Calculated properties

We ran r²SCANh on O3 Sc1 Ti1 (space group Pmn2$_{1}$, orthorhombic) and found that its theoretical smallest valence-to-conduction band gap at the same k-point is 0.912 eV.
We ran HSE on In2VAsO8 (space group I-4) and found that its theoretical smallest valence-to-conduction band gap at the same k-point is 3.972 eV and its median energy of optical excitations is 8.562 eV.
We ran TPSSh on In3GaS4 (space group Cm) and found that its theoretical smallest valence-to-conduction band gap at the same k-point is 1.584 eV.
When Ba1 O3 Sn1 (space group R$\bar{3}$, rhombohedral) (at 15 GPa) is calculated with rSCAN, the theoretical smallest valence-to-conduction band gap at the same k-point is 4.214 eV. Experimentally, Ba1 O3 Sn1 (cubic perovskite, Pm-3m) at ambient pressure has a smallest direct gap of 3.57 eV (single crystal, 300 K, STEM-EELS).
We ran r²SCAN+D3(BJ) on TiSn4S8Se2 (space group C2/m) and found that its theoretical smallest valence-to-conduction band gap at the same k-point is 0.943 eV.
When 2H-CuGaO2 (space group P63/mmc) (+2% uniaxial strain along [0001]) is calculated with GW (G0W0@PBEsol), the theoretical smallest valence-to-conduction band gap at the same k-point is 2.809 eV. Measurements on unstrained CuGaO2 (Pna21) find a band gap of 1.47 eV (powder, diffuse reflectance absorption edge).
We ran WC on Br6 La1 Na1 Pb1 (space group P3, trigonal) and found that its theoretical smallest valence-to-conduction band gap at the same k-point is 3.303 eV.
When C$_{4}$H$_{5}$N$_{3}$O$_{2}$ (space group P1, triclinic) (at 2 GPa) is calculated with sX-LDA, the theoretical smallest valence-to-conduction band gap at the same k-point is 2.604 eV.
We ran TPSSh on Bi1 Cd2 Ge1 P3 Si1 (space group P1, triclinic) and found that its theoretical smallest valence-to-conduction band gap at the same k-point is 0.955 eV.
We ran HSE12 on Ge4 Se1 Te3 (space group Cm, monoclinic) (-3.6% equibiaxial strain in (001)) and found that its theoretical smallest valence-to-conduction band gap at the same k-point is 1.081 eV.
When C$_{10}$H$_{8}$Br$_{2}$F$_{2}$Sb$_{2}$Pt (space group P$\bar{1}$, triclinic) (-1% equibiaxial strain in (100)) is calculated with HSE06+D3, the theoretical smallest valence-to-conduction band gap at the same k-point is 0.947 eV, the elastic strain energy is 0.328 meV per atom and the avg. in-plane stress (+ = tension) is -0.116 GPa.
We ran HSEsol on Au1 Na1 Se1 (space group Cmcm, orthorhombic) and found that its theoretical smallest valence-to-conduction band gap at the same k-point is 2.844 eV.
When Cs2 O3 W1 (space group P$\bar{6}$2c, hexagonal) is calculated with GW (G0W0@r²SCAN), the theoretical smallest valence-to-conduction band gap at the same k-point is 4.933 eV.
When Au2AlGaSe4 (space group I222) is calculated with HSE06+D3(BJ), the theoretical smallest valence-to-conduction band gap at the same k-point is 1.579 eV and the directional harmonic mean hole mass ⟨1/m$_{h}$*⟩⁻¹ is 0.286 mₑ.
When K1 Na2 P1 (space group R3m, rhombohedral) is calculated with PBE0, the theoretical smallest valence-to-conduction band gap at the same k-point is 1.201 eV.
We ran GW (G0W0@r²SCAN) on Al1 As2 In3 Sb2 (space group P$\bar{4}$m2, tetragonal) and found that its theoretical smallest valence-to-conduction band gap at the same k-point is 0.637 eV.